Simulation summary

Q: What does HSE06 give for the (11-20) surface of RbBS2 [R-3c] (7.9 Å film)?
A: The calculated smallest direct gap is 3.718 eV.

Task: estimate the HSE06 result for a (100)-oriented surface of monoclinic Rb$_2$HOCl [P2$_1$/m, no. 11] (12.5-Å-thick slab).
Answer: calculated smallest direct gap 4.607 eV

Task: estimate the GW (G0W0 from r2SCAN) result for a (100)-oriented surface of tetragonal PbCaBa [P4/nmm, no. 129] (10.5-Å-thick slab).
Answer: calculated smallest direct gap 0.725 eV

Q: What does HSE06 give for a (11$\bar{2}$0)-oriented surface of trigonal MgCa$_2$S$_3$ [P$\bar{3}$m1, no. 164] (9.7-Å-thick slab)?
A: The calculated smallest direct gap is 3.032 eV.

Q: What does rVV10 give for a sheet of rhombohedral carborundum [R3m, no. 160] (2L)?
A: The calculated smallest direct gap is 2.155 eV.
Measurements on bulk SiC (cubic, F-43m) find a smallest direct gap of 6.0 eV (300 K).

Task: estimate the HISS result for tetragonal In$_2$GeTe [I$\bar{4}$2d, no. 122].
Answer: calculated smallest direct gap 0.656 eV and hole effective mass m$_h$* harmonically averaged over directions 0.093 m_e

Q: What does HSE03 give for a (010)-oriented surface of monoclinic CuLaCaTe$_3$ [P2$_1$/m, no. 11] (4.3-Å-thick slab)?
A: The calculated smallest direct gap is 2.433 eV.

Task: estimate the HSE06 result for a (11$\bar{2}$0)-oriented surface of rhombohedral Al$_2$InBAs$_4$ [R3m, no. 160] (7.9-Å-thick slab).
Answer: calculated smallest direct gap 1.772 eV

Q: What does HSEsol give for the (010) surface of In3Al2P3Sb2 [Cm] (4.2 Å film)?
A: The calculated smallest direct gap is 2.405 eV.

Task: estimate the GW (G0W0 from PBEsol) result for SnPt2O6 [C2/m].
Answer: calculated smallest direct gap 3.216 eV

Q: What does HSE06 give for a (110)-oriented surface of orthorhombic HgCu$_2$SiS$_2$Se$_2$ [Fmm2, no. 42] (5.6-Å-thick slab)?
A: The calculated smallest direct gap is 1.985 eV.

Task: estimate the HSEsol result for monoclinic Ti$_2$GeO$_6$ [C2/c, no. 15].
Answer: calculated smallest direct gap 5.505 eV

Q: What does PBEsol give for a (010)-oriented surface of monoclinic HfIn$_2$SiO$_7$ [Cm, no. 8] (8.8-Å-thick slab)?
A: The calculated smallest direct gap is 2.728 eV.

Task: estimate the GW (G0W0 from r2SCAN) result for trirutile-type lithium hexafluorogermanate.
Answer: calculated smallest direct gap 11.36 eV

Q: What does HISS give for a (110)-oriented surface of orthorhombic Al$_2$GaP$_3$ [C222$_1$, no. 20] (15.5-Å-thick slab)?
A: The calculated smallest direct gap is 2.070 eV.

Q: What does r2SCAN+D3(BJ) give for a (010)-oriented surface of monoclinic ordered In$_{0.2}$Ga$_{0.8}$As [Cm, no. 8] (8.1-Å-thick slab)?
A: The calculated smallest direct gap is 1.521 eV.
Experimentally, In0.2Ga0.8As (alloy, F-43m) has a band gap of 1.13 eV (film, 300 K, direct; epitaxial single crystal on (100) GaAs, n = 1e17-1e18 cm-3, electroreflectance).

Task: estimate the PBEsol result for a (100)-oriented surface of tetragonal HgRb$_2$GeSe$_4$ [I$\bar{4}$, no. 82] (7.7-Å-thick slab).
Answer: calculated smallest direct gap 1.492 eV

Q: What does BEEF-vdW give for a sheet of tetragonal BiYO$_2$I$_2$ [P4mm, no. 99] (1 layer thick)?
A: The calculated smallest direct gap is 2.361 eV.

Q: What does HSEsol give for a (10$\bar{1}$0)-oriented surface of rhombohedral Bi$_2$CuCs$_5$ [R$\bar{3}$m, no. 166] (5.6-Å-thick slab) (remark: doubtful: the gap is so narrow that the bands may be crossed or inverted)?
A: The calculated smallest direct gap is 0.089 eV.

Task: estimate the LDA result for a (001)-oriented surface of cubic ordered Si$_{0.5}$Sn$_{0.5}$ [I2$_1$3, no. 199] (H-terminated 3.6 Å slab).
Answer: calculated smallest direct gap 1.984 eV

Q: What does PBEsol give for the (11-20) surface of BeCdSSe [P3m1] (13.3 Å film)?
A: The calculated smallest direct gap is 1.487 eV.

Q: What does PBEsol give for the (110) surface of Pb5S3Se2 [C2/m] (8.0 Å film)?
A: The calculated smallest direct gap is 0.913 eV.

Task: estimate the HSE06@PBE result for the (001) surface of rutile HfO2 [P42/mnm] (6.4 Å film).
Answer: calculated smallest direct gap 5.837 eV
When bulk HfO2 (monoclinic, P21/c) is measured, the smallest direct gap is 5.61 eV (powder, 300 K, diffuse reflectance).

Task: estimate the HSE03 result for a sheet of triclinic SbBO$_3$ [P$\bar{1}$, no. 2] (4L).
Answer: calculated smallest direct gap 4.563 eV

Q: What does HSE06 give for the (10-10) surface of AuAlS2 [R-3m] (10.2 Å film) (remark: doubtful: the gap is so narrow that the bands may be crossed or inverted)?
A: The calculated smallest direct gap is 0.132 eV.

Q: What does rev-vdW-DF2 give for arsenopyrite-type rhodium diphosphide [P2$_1$/c, no. 14]?
A: The calculated smallest direct gap is 0.746 eV.

Task: estimate the LDA result for a (100)-oriented surface of tetragonal TlNa$_2$PO$_4$ [I$\bar{4}$2m, no. 121] (14.1-Å-thick slab).
Answer: calculated smallest direct gap 2.213 eV

Task: estimate the PBEsol result for a (11$\bar{2}$0)-oriented surface of trigonal ordered In$_{0.5}$Al$_{1.5}$NP [P3m1, no. 156] (8.8-Å-thick slab).
Answer: calculated smallest direct gap 0.507 eV

Task: estimate the HSEsol result for the (100) surface of Na2CdSiSe4 [I-4] (16.7 Å film).
Answer: calculated smallest direct gap 2.887 eV

Task: estimate the HSE06 result for trigonal ordered Mg$_{0.5}$Cd$_{0.25}$Zn$_{0.25}$O [P3m1, no. 156].
Answer: calculated smallest direct gap 2.284 eV and hole effective mass m$_h$* harmonically averaged over directions 1.187 m_e

Q: What does HSEsol give for the (100) surface of Ca2CdAsSb [Cmc21] (4.4 Å film)?
A: The calculated smallest direct gap is 0.845 eV.

Task: estimate the HSE06 result for the (100) surface of perovskite YGaO3 [Pnma] (5.5 Å film).
Answer: calculated smallest direct gap 4.174 eV